DFT results

[r2SCAN] Zr2AlN MAX phase: plasma energy in r2SCAN = 4.08 eV, resistivity at 300 K of a square wire 8 nm wide in r2SCAN = 37.4 μΩ cm, phonon-limited resistivity at 77 K by Ziman's formula in r2SCAN = 2.66 μΩ cm, Drude lifetime of the electrons at 300 K in r2SCAN = 12.0 fs, rise of the phonon-limited resistivity with temperature at 300 K in r2SCAN = 0.401 % per K, ratio of the highest to the lowest resistivity by direction in r2SCAN = 1.33
[r2SCAN] Hf3C2N [Immm]: resistivity at 300 K = 11.2 μΩ cm
[Boltzmann equation in r2SCAN] Ag2MgSiTe4 [I-4], temperature: 300: mean lattice thermal conductivity at 300 K by the Boltzmann equation in r2SCAN = 0.99 W/(m K), lattice thermal conductivity in its worst direction at 300 K by the Boltzmann equation in r2SCAN = 0.99 W/(m K), ratio of the best direction's lattice thermal conductivity to the worst's at 300 K by the Boltzmann equation in r2SCAN = 1.01, mean width of the phonons, as a share of their frequency, at 300 K by the Boltzmann equation in r2SCAN = 4.07 %, share of the lattice thermal conductivity that is tunnelling between modes at 300 K by the Boltzmann equation in r2SCAN = 8.80 %
[r2SCAN] Ag2MgMnO4 [P2/c], temperature: 300: share of the heat-carrying phonons' scattering that is by four-phonon collisions at 300 K by the Boltzmann equation in r2SCAN = 15.8 %, free path beyond which half of the heat is carried at 300 K by the Boltzmann equation in r2SCAN = 41.0 nm
[r2SCAN] CaAs2O6 [P-31m]: electrons' distance to the next band at their edge = 1.74 eV, holes' least distance to the next band, among the states near their edge = 0.01 eV, hole mass in the lightest direction = 3.76 mₑ, hole mass in the heaviest direction = 8.31 mₑ, distance from the holes' edge to the other spin's = 0.00 eV, holes' distance to the next band at their edge = 0.21 eV
[TASK] CuHg2BS4 [I-4]: calculated excess of the least direct gap over the band gap in TASK = 0.00 eV
[Boltzmann equation in r2SCAN+rVV10] Ca2CdAs2 [Cmc2_1]: share of the lattice thermal conductivity that is tunnelling between modes at 300 K by the Boltzmann equation in r2SCAN = 8.00 %, ratio of the best direction's lattice thermal conductivity to the worst's at 300 K by the Boltzmann equation in r2SCAN = 1.73, lattice thermal conductivity in its worst direction at 300 K by the Boltzmann equation in r2SCAN = 1.53 W/(m K), mean width of the phonons, as a share of their frequency, at 300 K by the Boltzmann equation in r2SCAN = 2.20 %, mean lattice thermal conductivity in r2SCAN with dispersion forces at 300 K = 1.99 W/(m K)
[PBEsol] Ti2Nb2C3 [R-3m]: density = 6.51 g/cm³, energy above competing phases = 7 meV/atom, states at Fermi level = 0.24 per eV per atom
[r2SCAN] (1 1 1)-oriented Ti2PtGa surface [P4/mmm]: surface energy = 1.73 J/m2
[r2SCAN] protactinium mononitride (PaN) [Fm-3m], (2 1 1) surface plane: surface energy = 2.21 J/m2
[HSE06] cubic mercury(II) telluride [F-43m]: calculated band gap = 0.00 eV [experiment: band gap = 0 eV (a semimetal, at an unstated temperature)]
[r2SCAN] Al11Se16 [P-4m2], (110) surface: ionization potential = 5.72 eV
[r2SCAN+rVV10] MnGa2 [P-1]: volume = 14.8 Å³/atom
[r2SCAN] HoNiGe3 [Cmmm] (remark: 4f levels left out): calculated band gap = 0.00 eV
[r2SCAN+U] Na2CuF4 [P2_1/c] (remark: the magnetic order is undecided): largest atomic moment = 0.80 μB, magnetisation = 0.14 T, lead of parallel spins over the best other order = 0.0 meV per magnetic atom
[r2SCAN] Zn3Al2 [R-3m]: magnetic moment = 0.00 μB/atom